Simulation summary

Crystal & Symmetry & Method & Remark & Result & experimental value \\
\hline
FePd5 & Cmmm & r2SCAN meta-GGA & - & largest atomic moment 3.59 μB; magnetisation 0.70 T; size of the spin polarisation at Fermi level 66 %; lead of parallel spins over the best other order 72.1 meV per magnetic atom & - \\
Mg8V5O16 & C2/m & r2SCAN meta-GGA & - & largest atomic moment 1.39 μB; magnetisation 0.00 T; lead of parallel spins over the best other order -45 meV per magnetic atom & - \\
LiCrSi2O6 & C2/c & r2SCAN+U & the magnetic order is undecided & largest atomic moment 2.40 μB; magnetisation 0.00 T; lead of parallel spins over the best other order 0.0 meV per magnetic atom & LiCrSi2O6 (monoclinic pyroxene, low-temperature, P21/c): ordered moment = 2.06 μB (powder, for Cr, neutron diffraction) \\
Ti$_4$MoCo & #156 & r2SCAN meta-GGA & - & largest atomic moment 1.17 μB; magnetisation 0.26 T; size of the spin polarisation at Fermi level 35 % & - \\
Mn$_3$GeO$_6$ & #146 & r2SCAN meta-GGA & the magnetic order is undecided & largest atomic moment 4.03 μB; magnetisation 0.00 T; lead of parallel spins over the best other order -68 meV per magnetic atom & - \\
FeRh$_{10}$B$_3$ & #225 & r2SCAN meta-GGA & - & largest atomic moment 3.54 μB; magnetisation 0.54 T; size of the spin polarisation at Fermi level 32 %; lead of parallel spins over the best other order 100.1 meV per magnetic atom & - \\
Sr3CrS5 & P63/mcm & r2SCAN meta-GGA & - & largest atomic moment 2.70 μB; magnetisation 0.00 T; size of the spin polarisation at Fermi level 0.00 %; lead of parallel spins over the best other order -46 meV per magnetic atom & - \\
Fe$_5$Ga$_2$B$_2$ & #64 & r2SCAN meta-GGA & - & largest atomic moment 2.54 μB; magnetisation 0.00 T; size of the spin polarisation at Fermi level 0.00 %; lead of parallel spins over the best other order -5 meV per magnetic atom & - \\
MnNi6Al & P4/mmm & r2SCAN meta-GGA & - & largest atomic moment 3.53 μB; magnetisation 0.85 T; size of the spin polarisation at Fermi level 22 %; lead of parallel spins over the best other order 26 meV per magnetic atom & MnNi6Al (alloy, Pm-3m): saturation moment per atom = 0.4662 μB (vibrating sample magnetometer down to 4.2 K) \\
monoclinic Gd$_2$MoO$_6$ & - & r2SCAN+U & the magnetic order is undecided & largest atomic moment 6.84 μB; magnetisation 0.00 T; lead of parallel spins over the best other order -2 meV per magnetic atom & - \\
SmMn$_7$O$_{12}$ & #204 & r2SCAN meta-GGA & 4f moments left out & largest atomic moment 3.42 μB; magnetisation 1.60 T; size of the spin polarisation at Fermi level 100 %; lead of parallel spins over the best other order 6 meV per magnetic atom & - \\
CoZn3 & P63/mmc & r2SCAN meta-GGA & - & largest atomic moment 1.50 μB; magnetisation 0.00 T; size of the spin polarisation at Fermi level 0.00 %; lead of parallel spins over the best other order -67 meV per magnetic atom & - \\
Sc6Co2Ge & P-62m & r2SCAN meta-GGA & the magnetic order is undecided & largest atomic moment 1.44 μB; magnetisation 0.00 T; size of the spin polarisation at Fermi level 0.00 %; lead of parallel spins over the best other order -3 meV per magnetic atom & - \\
Cr$_6$O$_{11}$ & #2 & HSE06 hybrid DFT & - & largest atomic moment 2.35 μB; magnetisation 1.00 T & - \\
Cu(C$_4$H$_4$N$_2$)(NO$_3$)$_2$·2H$_2$O & #15 & r2SCAN+rVV10 & - & largest atomic moment 0.70 μB; magnetisation 0.00 T; lead of parallel spins over the best other order -5 meV per magnetic atom & - \\
Y$_5$Ru$_2$O$_{12}$ & #12 & r2SCAN meta-GGA & - & largest atomic moment 1.34 μB; magnetisation 0.00 T; lead of parallel spins over the best other order -12 meV per magnetic atom & - \\
GdCd3 & P63/mmc & r2SCAN meta-GGA & - & largest atomic moment 7.26 μB; magnetisation 0.00 T; size of the spin polarisation at Fermi level 0.00 %; lead of parallel spins over the best other order -23 meV per magnetic atom & - \\
Cu2Sb-type MnAlGe & P4/nmm & r2SCAN meta-GGA & - & largest atomic moment 2.56 μB; magnetisation 0.62 T; size of the spin polarisation at Fermi level 46 %; lead of parallel spins over the best other order 24.7 meV per magnetic atom & ordered moment = 1.7 μB (Cu2Sb type, for Mn, M(I) site), saturation magnetisation = 0.36 T \\
HfFe4As2 & P42/mnm & r2SCAN meta-GGA & - & largest atomic moment 2.59 μB; magnetisation 1.16 T; size of the spin polarisation at Fermi level 58 %; lead of parallel spins over the best other order 57 meV per magnetic atom & - \\
LiMo$_2$(PO$_4$)$_3$ & #5 & r2SCAN+U & - & largest atomic moment 1.11 μB; magnetisation 0.00 T; lead of parallel spins over the best other order -5 meV per magnetic atom & - \\
ZrFe$_4$Si$_2$ & #58 & r2SCAN meta-GGA & - & largest atomic moment 2.58 μB; magnetisation 1.15 T; size of the spin polarisation at Fermi level 4 %; lead of parallel spins over the best other order 4 meV per magnetic atom & - \\
Al$_2$VO$_5$ & #58 & r2SCAN+U & - & largest atomic moment 0.73 μB; magnetisation 0.00 T; lead of parallel spins over the best other order -2 meV per magnetic atom & - \\
Mn$_{13}$Ge$_2$ & #2 & r2SCAN meta-GGA & - & largest atomic moment 3.78 μB; magnetisation 0.00 T; size of the spin polarisation at Fermi level 0.00 %; lead of parallel spins over the best other order -148 meV per magnetic atom & - \\
Hf2CoAs & P21/m & r2SCAN meta-GGA & - & largest atomic moment 0.78 μB; magnetisation 0.00 T; size of the spin polarisation at Fermi level 0.00 %; lead of parallel spins over the best other order -10 meV per magnetic atom & - \\